First-principles data

PBE gives TaReS2Te2 in Imm2 (+3% biaxial strain in the (010) plane, other dimensions held) a computed VBM–CBM gap of 0.00 eV.
EAM (force field) predicts that PtCuAl in P3m1 (at 9 GPa) (remark: doubtful: it relaxed to a cell whose proportions differ from the given one's by over 8%; without LO-TO splitting) has an ω_max(Γ) of 307 1/cm.
r2SCAN+rVV10 predicts that orthorhombic PtNi₂ in Immm has a density of states N(E) averaged over approximately E_F ± 0.2 eV of 1.126 states/eV per atom, an average Fermi velocity of 3.305 10⁵ m/s, a spin polarisation of the electronic states near the Fermi level of -73.05 % and a largest single-site spin moment (m_max) of 0.837 μ_B.
PBEsol predicts that tetragonal Y₂CH₂ in I-4m2 has a hole effective mass m_h* harmonically averaged over directions of 0.410 mₑ.
r2SCAN+rVV10 predicts that monoclinic Nb₂AsP in Cc (remark: doubtful: it includes the strain energy of another functional's geometry) has a heat of formation of -0.94 eV/atom.
LAK gives trigonal NbSi₇C₄Ge₄ in P3m1 a density of states N(E) averaged over approximately E_F ± 0.4 eV of 0.262 states/eV per atom.
PBE predicts that orthorhombic InGa₃Sb₃As in Amm2 has a heat of formation of -0.14 eV/atom.
PBE gives cubic CsPbF₃ in Pm-3m (at the lattice parameters of CsCaF₃) a lowest zone-centre optic mode frequency (negative when imaginary) of -130.9 1/cm.
PBEsol predicts that HfO2 in P42/nmc (-3.6% biaxial strain in the (100) plane) has an average volume per atom of 10.3 Å³ per atom. In the lab, unstrained HfO2 (P21/c) shows a volume of 11.53 Å³/atom (diffraction).
PBE predicts that tetragonal Sr₃HfMoO₇ in I4mm has an average volume per atom of 14.4 Å³ per atom.
PBE predicts that hexagonal La₂SSe₂ in P-6m2 (biaxially strained by -1.2% in the (10-10) plane) has an average volume per atom of 34.7 Å³ per atom.
PBE gives hexagonal Ba₂H₃NS₆ in P-62m a heat of formation of -0.63 eV/atom.
MEAM (force field) gives tetragonal CoNi₂Al₃ in P4/mmm (+4.5% shear, axes [100] and [001]) an energy relative to the unstrained structure of 9.111 meV/atom and a shearing stress of 5.463 GPa.
PET-MAD-S 1.6 (machine-learned potential) gives rhombohedral GaAlNP in R3m a Voigt–Reuss–Hill shear modulus of 59.58 GPa, an E_VRH of 151.4 GPa, a C11 of 182.1 GPa, a C12 of 54.99 GPa, a C13 of 68.33 GPa and a C33 of 259.2 GPa.
r2SCAN gives trigonal VMoSSe₃ in P3m1 a computed VBM–CBM gap of 0.15 eV.
rVV10 gives PbMgSe2 in P3m1 a computed smallest valence-to-conduction band gap at the same k-point of 1.424 eV.